First-principles data

silver niobate [Cmcm, #63] was studied in HSE06@PBE, where its calculated E_gap equals 2.90 eV. In the lab, AgNbO3 (phase not stated) shows a band gap of 2.86 eV.
Within PBE+SOC, a freestanding sheet of cadmium chloride (uniaxially strained in-plane by +3%, normal to a shortest lattice vector, remaining dimensions unchanged) is found to have a calculated E_gap of 4.02 eV.
Li2AsCl [P-6m2, #187] (at 6 GPa) was studied in LDA, where its calculated E_gap equals 0.00 eV.
Ge2Au2Te5 [P-3m1] (P-3m1 order with 14% unlike pairs) was studied in vdW-DF2, where its calculated E_gap equals 0.00 eV.
vacancy-ordered double perovskite Cs2SnCl6 [Fm-3m] was studied in PBE0@PBE, where its calculated E_gap equals 4.81 eV. When it is measured, the optical gap is 4.53 eV (powder, diffuse reflectance).
Within HSE06, AlSiGeTaO8 [I-4m2] is found to have a calculated E_gap of 5.44 eV.
Within RPBE+D3, AlB3N4 [Pmm2, #25] (at 3 GPa) is found to have a calculated E_gap of 2.26 eV.
Ge3Si13 [Cm] (-2% uniaxial strain along [100]) was studied in PBE0@PBE, where its calculated E_gap equals 1.53 eV.
BaCaTi2O6 [Fm-3m] (+1.5% biaxial strain in the (111) plane, other dimensions held) was studied in PBE0, where its calculated E_gap equals 3.85 eV.
thortveitite-type Cd2As2O7 [C2/m] was studied in HSE06, where its calculated E_gap equals 3.39 eV.
Within HSE06@PBE, wurtzite zinc sulphide (+3% axial strain in the [1-100] direction) is found to have a calculated E_gap of 3.08 eV. In the lab, unstrained ZnS (2H, P63mc) shows a band gap of 3.91 eV (2 K, gap at Gamma).
wurtzite MgTe [P63mc] (started as wurtzite) was studied in GW (G0W0@LDA), where its calculated E_gap equals 3.58 eV. Experimentally, MgTe (P63mc) has a band gap of 3.49 eV (β, wurtzite, direct).
Li2TaNbO6 [R-3, #148] (+3% axial strain in the [11-20] direction) was studied in PBE, where its calculated E_gap equals 2.73 eV.
Within HSE06, MgHgS2 [P-4m2] (on the lattice of CdHgS2) is found to have a calculated E_gap of 1.85 eV.
Within B3LYP, SnGeSTe [R3m, #160] ((0001) in-plane biaxial strain of -1.2%) (remark: doubtful: the step to a band edge, which was taken from another method's bands, may not hold here) is found to have a calculated E_gap of 0.78 eV.
LiLaTi2O6 [Pmm2, #25] was studied in LDA, where its calculated E_gap equals 1.98 eV.
AlGa2P3O12 [C2] (+3% uniaxial strain along [010]) was studied in TPSS, where its calculated E_gap equals 4.90 eV.
Within PBE, Au2PdSn [C2/m, #12] (at 0.5 GPa) is found to have a calculated E_gap of 0.00 eV.
AuSn2Sb2 [P-3m1, #164] (at 2 GPa) was studied in revPBE+D3(BJ), where its calculated E_gap equals 0.00 eV.
Na2LiBi3S6 [P2/m] was studied in PBEsol, where its calculated E_gap equals 0.00 eV.
yttrium scandate [P63/mmc, #194] (+0.8% axial strain in the [1-100] direction) was studied in HSE06, where its calculated E_gap equals 4.89 eV. In the lab, YScO3 (amorphous) shows a band gap of 6.0 eV (film).
Within PBE, zirconium titanate [Cmmm, #65] (applied [100]–[010] shear of +1.5%) is found to have a calculated E_gap of 2.16 eV. Experiment gives unstrained ZrTiO4 (alloy, Pbcn) a band gap of 3.65 eV (diffuse reflectance at room temperature).
Within revPBE, ZrNbSi4 [F222, #22] is found to have a calculated E_gap of 0.00 eV.
YAl2N3 [P3m1, #156] was studied in r²SCANh, where its calculated E_gap equals 3.33 eV.
Within WC, In2SeS [Pmn21] is found to have a calculated E_gap of 1.17 eV.
Ca2AuAs [Fm-3m, #225] ((110) in-plane biaxial strain of -3%) was studied in HSE06, where its calculated E_gap equals 0.20 eV.
HgZnTe2 [R3m] (+1% biaxial strain in the (0001) plane) was studied in rev-vdW-DF2, where its calculated E_gap equals 0.00 eV.
ZrMoN2 [P-6m2, #187] (at 7.5 GPa) was studied in LDA, where its calculated E_gap equals 0.00 eV.
Within GW (G0W0@PBE), cubic cesium lead bromide is found to have a calculated E_gap of 2.42 eV.
Ge2ZrTiO6 [I4mm, #107] (at 10 GPa) was studied in PBE, where its calculated E_gap equals 1.48 eV.
Within HSE06@PBE, niobium(V) oxide [Pmmn, #59] is found to have a calculated E_gap of 4.12 eV. When Nb2O5 (phase not stated) is measured, the band gap is 3.4 eV (approximate).
β-silicon nitride [P63/m, #176] (applied [0001]–[11-20] shear of +6.75%) was studied in GFN1-xTB (tight binding), where its calculated E_gap equals 4.85 eV. Experiment gives unstrained Si3N4 (γ, spinel, Fd-3m) a band gap of 5.05 eV (direct).